Computed values

PBE predicts that GaIn2N3 in I4/mmm has a cell volume per atom of 12 Å³/atom. Measurements on unstrained KLiTe (P4/nmm) find a volume of 30.12 Å³/atom (diffraction). LDA gives KLiTe in P4/nmm (+2% uniaxial strain along [001]) a cell volume per atom of 28 Å³/atom. Measurements on AlN (P63mc) find a volume of 10.43 Å³/atom (diffraction). PET-OMat-S+D3(BJ) (machine-learned potential) gives zinc-blende aluminium nitride a cell volume per atom of 10 Å³/atom. PBEsol gives Hf3Ni4Sn4Ti in P-43m a cell volume per atom of 18 Å³/atom. PBEsol gives InAl2N3 in P3m1 (-3% biaxial strain in the (0001) plane) a cell volume per atom of 11 Å³/atom. PBEsol predicts that CMoZr in I41md has a cell volume per atom of 14 Å³/atom. In the lab, Ag (Fm-3m) shows a volume of 16.87 Å³/atom (diffraction). EAM (force field) gives elemental silver (Ag) in Im-3m a cell volume per atom of 17 Å³/atom. PBE gives C3Hf2Ti in P-3m1 a cell volume per atom of 12 Å³/atom. In the lab, IrS2 (Pnma) shows a volume of 16.54 Å³/atom (diffraction). r2SCAN gives iridium(IV) sulfide (IrS2) in P42/mnm a cell volume per atom of 18 Å³/atom. PBEsol predicts that C3Ti2Zr in P-3m1 has a cell volume per atom of 11 Å³/atom. In experiments on unstrained Na2PtH4 (I4/mmm), the volume is 13.49 Å³/atom (diffraction). PET-OMAD-S (machine-learned potential) predicts that Na2PtH4 in I4/mmm (-1% biaxial strain in the (001) plane) has a cell volume per atom of 13 Å³/atom. In experiments on CuLaO2 (R-3m), the volume is 18.10 Å³/atom (diffraction). r2SCAN predicts that 3R-CuLaO2 has a cell volume per atom of 18 Å³/atom. Experimentally, SrS (Fm-3m) has a volume of 27.26 Å³/atom (diffraction). PBEsol predicts that rock-salt SrS in Fm-3m has a cell volume per atom of 27 Å³/atom. Experiment gives unstrained SiC (F-43m) a volume of 10.35 Å³/atom (diffraction). PBE predicts that 3C-carborundum (under biaxial strain of +2% in the (110) plane) has a cell volume per atom of 11 Å³/atom. PBEsol gives B8Mg3Ti in P6/mmm a cell volume per atom of 9 Å³/atom. In the lab, unstrained HfN (Fm-3m) shows a volume of 11.53 Å³/atom (diffraction). PBEsol predicts that rock-salt HfN in Fm-3m (+1.2% biaxial strain in the (110) plane) has a cell volume per atom of 12 Å³/atom.